Calculated properties

Q: What does r2SCAN give for InGaPAs in Pmm2 (+1.2% [010] uniaxial strain)?
A: The theoretical lowest direct band-gap energy E_dir is 0.450 eV.

Q: What does GLLB-SC give for Nb2O5 in P21/m (-2.4% uniaxial strain along [100])?
A: The theoretical lowest direct band-gap energy E_dir is 4.943 eV.
As measured, unstrained Nb2O5 (orthorhombic, Pbam) has a band gap of 3.5 eV.

Q: What does GW (G0W0 from PBE) give for stishovite (silica)?
A: The theoretical lowest direct band-gap energy E_dir is 7.777 eV.
Experimentally, it has an optical gap of 8.75 eV (single crystal, 290 K, optical absorption threshold).

Q: What does PBE0 give for HfTiO4 in Pmmm (+2.25% shear strain between [001] and [100])?
A: The theoretical lowest direct band-gap energy E_dir is 4.128 eV.

Task: estimate the mBJ result for Pb2HfZrO6 in P4/mmm (pressure: 4 GPa).
Answer: theoretical lowest direct band-gap energy E_dir 3.580 eV

Task: estimate the r2SCAN result for NaCuH2S2 in Pccm (+1% (010) biaxial strain).
Answer: theoretical lowest direct band-gap energy E_dir 2.091 eV

Task: estimate the PBE result for Sr2TiSnO6 in P4/mmm.
Answer: theoretical lowest direct band-gap energy E_dir 2.352 eV

Q: What does HSE06@PBE give for Pb2SnO3 in P2_1/m (-1.2% [100] uniaxial strain)?
A: The theoretical lowest direct band-gap energy E_dir is 2.611 eV.

Q: What does GLLB-SC give for ScBiAl2O6 in I-42m (pressure: 10 GPa)?
A: The theoretical lowest direct band-gap energy E_dir is 4.980 eV.

Task: estimate the B3LYP result for calcite-type nickel carbonate.
Answer: theoretical lowest direct band-gap energy E_dir 5.326 eV and maximum atom-resolved spin moment 1.714 μB
Experimentally, NiCO3 (R-3c) has an ordered moment of 1.9 μB (for Ni, at 4.5 K, by neutron diffraction, on a powder).

Task: estimate the HSEsol result for InBP2 in P-4m2.
Answer: theoretical lowest direct band-gap energy E_dir 0.464 eV

Q: What does GFN1-xTB (tight binding) give for pseudobrookite magnesium dititanate (pressure: 3 GPa)?
A: The theoretical lowest direct band-gap energy E_dir is 1.800 eV.
Measurements on MgTi2O5 (Cmcm) at ambient pressure find a band gap of 3.6 eV (298 K).

Q: What does B3LYP give for CdZnSeTe in Pmm2 (-2.4% (100) biaxial strain)?
A: The theoretical lowest direct band-gap energy E_dir is 1.801 eV.

Q: What does HSE06@PBE give for Pb2ZnF6 in I4/mmm (pressure: 7.5 GPa)?
A: The theoretical lowest direct band-gap energy E_dir is 6.177 eV.

Q: What does LDA+U give for Cu2InAlS4 in P-3m1?
A: The theoretical lowest direct band-gap energy E_dir is 1.367 eV.

Q: What does PBE+D3(BJ) give for Ge2SiN4 in Imma (-3% (001) biaxial strain)?
A: The theoretical lowest direct band-gap energy E_dir is 2.334 eV.

Q: What does B3LYP give for NaCaAsO4 in Pnma?
A: The theoretical lowest direct band-gap energy E_dir is 5.711 eV.

Q: What does HSE06@PBE give for SnGe5Se2Te4 in Cm (+1% uniaxial strain along [001])?
A: The theoretical lowest direct band-gap energy E_dir is 0.925 eV.

Task: estimate the PBE+D3(BJ) result for Ga3Al2P2As3 in R3m.
Answer: theoretical lowest direct band-gap energy E_dir 0.915 eV

Q: What does HSE06@PBE give for Na2Bi2S3Se in Imm2 (uniaxial strain ∥ [010]: -3.6%, transverse dimensions constant)?
A: The theoretical lowest direct band-gap energy E_dir is 0.975 eV.

Task: estimate the LDA result for MoSeTe in P-6m2.
Answer: theoretical lowest direct band-gap energy E_dir 0.608 eV

Q: What does PBE give for Ag3ClBr2 in P-3m1?
A: The theoretical lowest direct band-gap energy E_dir is 0.989 eV.

Task: estimate the PBE0@PBE result for Na3TaNb2O9 in Amm2.
Answer: theoretical lowest direct band-gap energy E_dir 5.114 eV

Task: estimate the PBE result for ZnTiWO6 in Cm (-1% uniaxial strain along [100]).
Answer: theoretical lowest direct band-gap energy E_dir 2.668 eV

Q: What does GW (G0W0 from PBE) give for PbSnSSe in Pm (-3% (001) biaxial strain)?
A: The theoretical lowest direct band-gap energy E_dir is 0.840 eV.

Task: estimate the PBE+D3(BJ) result for BaSnF4 in P4/nmm (-0.8% biaxial strain in the (001) plane).
Answer: theoretical lowest direct band-gap energy E_dir 3.553 eV

Q: What does PBE+D3 give for In7AlP2As6 in Pm (remark: doubtful: the gap is so narrow that the bands may be crossed or inverted)?
A: The theoretical lowest direct band-gap energy E_dir is 0.021 eV.

Q: What does PBE give for half-Heusler TiPtGe (+0.5% (111) biaxial strain)?
A: The theoretical lowest direct band-gap energy E_dir is 1.719 eV.

Q: What does PBEsol give for Ge5SiN8 in F-43m (+4.5% [111] uniaxial strain)?
A: The theoretical lowest direct band-gap energy E_dir is 1.600 eV.

Q: What does PBE give for HfSnS3Se in P3m1?
A: The theoretical lowest direct band-gap energy E_dir is 1.437 eV.

Task: estimate the PBEsol0 result for AlTaCl8 in P2.
Answer: theoretical lowest direct band-gap energy E_dir 4.648 eV

Q: What does GW (G0W0 from PBE) give for half-Heusler TaFeSb in F-43m (uniaxial strain ∥ [110]: +3%, transverse dimensions constant)?
A: The theoretical lowest direct band-gap energy E_dir is 0.939 eV.